DFT results

DFT (PBE) run on (112̄0) ordered Ga₀.₂₅Al₀.₇₅N surface in R3̄m, #166, 4.4 Å film finished: vacuum work function = 4.5 eV
DFT (PBE) run on Au in Im-3m, (110) surface, 11.7 Å film finished: vacuum work function = 5.2 eV; vs expt.: Au (fcc, Fm-3m): work function = 5.37 eV ((110) face)
DFT-LDA run on (101̄0) Ta₂N surface in P3̄m1, #164, 13.4 Å film finished: vacuum work function = 4.3 eV
DFT (PBEsol) run on (100) Ti₃CN₂ surface in C2/m, #12, 13.5 Å film finished: vacuum work function = 3.7 eV
DFT (PBE) run on (010) W₂Mo surface in Fmmm, #69, 11.3 Å film finished: vacuum work function = 4.7 eV
DFT (PBE) run on (101̄0) Nb₂CN surface in R3̄m, #166, 3.6 Å film finished: vacuum work function = 3.3 eV
DFT (PBE) run on (112̄0) WAlN₂ surface in P3m1, #156, 4.5 Å film finished: vacuum work function = 3.3 eV
PBE+D3 run on Ca, (110) slab, about 14 Å thick, with Ba for the outermost Ca finished: vacuum work function = 2.1 eV
rev-vdW-DF2 run on (100) Ta₂Se surface in P4/nmm, #129, 6.7 Å film finished: vacuum work function = 4.2 eV
PBE+D3(BJ) run on NbS₂ in P6₃/mmc, #194, two-dimensional crystal, 1 layer finished: vacuum work function = 6.1 eV
DFT (PBEsol) run on (010) CuSc surface in Cmcm, #63, 14.8 Å film finished: vacuum work function = 3.5 eV
DFT-LDA run on (112̄0) Ti₂Sn surface in P6₃/mmc, #194, 9.4 Å film finished: vacuum work function = 4.5 eV
DFT (PBE) run on ordered GeS₀.₅Se₀.₅, neutral germanium vacancy (next to 2 S and 1 Se) in a sheet, 32-atom cell finished: vacuum work function = 5.0 eV
DFT (PBEsol) run on (101̄0) Mg₅In surface in P6̄2m, #189, 19.2 Å film finished: vacuum work function = 3.5 eV
RPBE run on Li3LaBi2, (10-10) film, about 12 Å thick finished: vacuum work function = 3.3 eV
DFT-LDA run on NbO₂ in P6₃/mmc, #194, two-dimensional crystal, 3 layers finished: vacuum work function = 7.4 eV
DFT (PBE) run on (100) ordered Ta₀.₅Nb₀.₅N surface in Imm2, #44, 7.3 Å film finished: vacuum work function = 3.8 eV
DFT (PBEsol) run on (112̄0) WC-type ZrTe surface, 3.8 Å film finished: vacuum work function = 4.3 eV
DFT-LDA run on NiH, (001) slab, about 9 Å thick, with V for the outermost Ni finished: vacuum work function = 4.5 eV
DFT (PBE) run on (112̄0) delafossite PdCoO₂ surface, 4.3 Å film finished: vacuum work function = 4.7 eV; vs expt.: PdCoO2 (R-3m): work function = 7.8 eV (single crystal, (0001) face, scanning tunnelling microscopy)
DFT (PBE) run on CoCuSn2 in P-3m1, (10-10) surface, 6.9 Å film finished: vacuum work function = 4.2 eV
DFT (PBEsol) run on ZrN, (101̄0) slab, about 8 Å thick, with Ta for the outermost Zr finished: vacuum work function = 3.8 eV
r2SCAN meta-GGA run on (110) CsCl-type RuAl surface, 10.5 Å film finished: vacuum work function = 4.8 eV
r²SCAN+rVV10 run on (100) TiMoSi₂ surface in Pmn2₁, #31, 7.9 Å film finished: vacuum work function = 4.4 eV